DFT results

r²SCAN predicts that Na2Cr3Hf4Si3O24 (P1) has a V/N of 16 Å³/atom.
phonons at Γ and the response to a field (r2SCAN) predicts that In6S7 (hexaindium heptasulfide) (P21/m) has an ε_static as supplied to AMSET of 38.7 and an effective polar phonon frequency in energy units of 21 meV.
r²SCAN predicts that the CdBe5Se6(100) surface (P21) has an ionization potential (IP) of 6.2 eV.
AMSET without the carriers' screening of phonons (r2SCAN's bands fitted to HSE06's, with spin-orbit coupling) gives 2H-LiTaSe2 (temperature: 300, bands: hse06, carriers: holes, doping: 19) a p-type Seebeck coefficient S (10¹⁹ cm⁻³, 300 K, AMSET) of 308 μV/K, a maximum p-type power factor at 300 K from AMSET of 17.8 μW/(cm K²), an AMSET best-axis power factor S²σ at optimal hole doping at 300 K of 24.4 μW/(cm K²), a best-to-worst-axis S²σ ratio at 300 K from AMSET, at the hole concentration that maximises the best-axis S²σ of 5.2 and a dimensionless figure of merit at 300 K, optimized over hole concentration, for an assumed phonon thermal conductivity of 0.42.
derived from AMSET without the carriers' screening of phonons (r2SCAN's bands fitted to HSE06's, with spin-orbit coupling), and from the phonons' Boltzmann equation (r2SCAN) predicts that half-Heusler titanium nickel tin (F-43m) has a ZT_max (n-type, T = 600 K, κ_ph scaled from 300 K) of 0.39.
HSE06 predicts that LiAlGe2Si5As2 (C2/m) has a calculated energy gap of 1.0 eV.
r2SCAN, with independent particles predicts that LuPtSn (P-62m) has a thin-film extinction coefficient (k) at λ = 193 nm of 2.09, an index of refraction of the film at 193 nm of 1.68 and a layer thickness d (OD = 3, λ = 193 nm) of 52 nm.
r²SCAN predicts that the Ta2Ni3Si(11-23) surface (P63/mmc) has a specific surface energy of 2.8 J/m2.
r2SCAN+U gives Mo2O3 (molybdenum(III) oxide) (P6322) a V/N of 12 Å³/atom.
r²SCAN gives MgNbB4 (Pmmm) a B_0 of 226 GPa.
r²SCAN predicts that the (10-10) surface of Hf4CN3 (P63mc) has a work function φ of 3.0 eV.
r2SCAN+U predicts that NiWO(PO4)2 (Pnma) has a ΔE_f of -2.2 eV atom⁻¹.
r2SCAN+U gives UWO6 (P4) (remark: without LO-TO splitting) a highest Γ-point phonon frequency of 936 cm-1.
HSE06 predicts that BaSn2O5 (Pbam) has a ΔE_f of -2.0 eV atom⁻¹.
r²SCAN gives the alpha-IrSn4(10-10) surface a specific surface energy of 0.8 J/m2.
r²SCAN gives columbite titanium dioxide a B_0 of 229 GPa. Experimentally, TiO2 (Pbcn) has a bulk modulus of 206 GPa (quasi-hydrostatic compression in a laser-heated diamond anvil cell).